Compound, Space group, Case, Method, Largest on-site spin moment [μ_B], experiment
cubic HfVF6, Fm-3m, -, PBEsol+U, 2.413, -
trigonal BaRuPtO6(11-20) surface, P312, thickness t = 7.9 Å, hybrid DFT (HSE06), 0.908, -
triclinic CuV2O6, P-1, -, DFT-PBEsol, 0.562, "ordered moment = 0.72 μB (triclinic, for Cu, 0 K, powder neutron diffraction with NMR extrapolation)"
orthorhombic ScMnAlS4, Imma, -, r2SCAN+rVV10, 4.426, -